formula & symmetry & system & expt. & theory & average volume per atom [Å^3/atom] \\
\hline
AuTlAsCl & P3m1 & at 1 GPa & - & rev-vdW-DF2 & 29.8 \\
Al2 La1 O6 Sc1 & Imm2 & - & - & revTPSS & 10.3 \\
Ir5 Ru1 & C2/m & - & - & MACE-MPA-0 (machine-learned potential) & 14.3 \\
Cl1 F1 Sr1 & P6₃/mmc & - & Cl1 F1 Sr1 (P4/nmm): volume 19.74 Å³/atom (diffraction) & DFT-PBEsol & 20.2 \\